Simulation summary

| Crystal | Space group | Case | measured | Functional | Remark | Result |
|---|---|---|---|---|---|---|
| Pr7ScNb8O32 | C2 | - | - | hybrid DFT (HSE06) | 4f levels left out | theoretical band gap 5.24 eV |
| IrGa4Al | I4/mcm | compare: elements | - | RPBE | - | band gap in RPBE 0.00 eV |
| wolframite-type MgMoO4 | P2/c | - | MgMoO4 (C2/m): optical gap = 4.97 eV (the energy at which the edge's Urbach tails converge, from 100 to 500 K, by optical absorption, on a single crystal) | DD-r2SCANH with spin-orbit coupling | - | theoretical band gap 4.93 eV |
| MgZnSnO4 | Imma | - | - | G0W0 with spin-orbit coupling | - | theoretical band gap 4.63 eV |
| Be<sub>3</sub>As<sub>2</sub> | Ia-3, #206 | - | - | r2SCAN+rVV10 | - | shear modulus 65 GPa; Young's modulus 155 GPa |
| Cu<sub>16</sub>Cd<sub>7</sub>ZnO<sub>32</sub> | I-4, #82 | - | - | r2SCAN+U | - | bulk modulus 149 GPa |
| SrSnO<sub>3</sub> | R-3, #148 | - | - | DD-RSH-CAM with spin-orbit coupling | - | theoretical excess of the least direct gap over the band gap by DD-RSH-CAM 0.31 eV |
| Ag7CuMg16Ga8Te32 | I-42m | (101) surface | - | DFT (r2SCAN) | - | surface energy 0.40 J/m2 |